Computed values

rocksalt lanthanum antimonide(100) surface (#225)
functional: r2SCAN+rVV10
workfunction: 3.9 eV

AlSiCN (P3m1), (10-10) surface
functional: r2SCAN
remark: may be polar
surface energy σ: 2.8 J m⁻²

Mn2FeSn3 (Cmmm)
functional: r2SCAN
elastic shear modulus: 49 GPa
Young's modulus (Y): 121 GPa

CdLi₄O₃ (#44)
functional: r2SCAN
volume per atom: 10 Å³/atom

Hf₃YN₄ (#65)
functional: r2SCAN
ΔHf: -1.9 eV atom⁻¹

AlNi₆Mn(113) surface (#123)
functional: r2SCAN
workfunction: 4.6 eV

V₂MgO₄ (#88)
functional: r2SCAN+U
max. atomic moment: 1.51 μ_B
magnetization: 0.00 T
ferromagnetic stabilization energy relative to the lowest competing magnetic order: -24 meV per magnetic atom
experimental value: V2MgO4 (tetragonally distorted spinel, I-4m2): ordered moment = 0.47 μB (for V, neutron diffraction)

YAG (yttrium aluminum garnet)
functional: DD-r2SCANH with spin-orbit coupling
DD-r²SCANH direct–fundamental gap difference Eg,dir − Eg: 0.00 eV

Au₂Rb₃Br (#123)
functional: r2SCAN
ΔHf: -0.9 eV atom⁻¹

FeSrSbO₅(011) surface (#15)
functional: r2SCAN
remark: perhaps lowered by a distortion
surface energy σ: 1.3 J m⁻²

VCa₆O₈ (#225)
functional: HSE06
E (HSE06): 188 GPa
elastic shear modulus: 76.4 GPa
incompressibility: 115 GPa
minimum shear modulus: 75.0 GPa
K/G: 1.50

Ba2MgO3 (Fddd)
functional: HSE06
calculated min. direct gap: 3.67 eV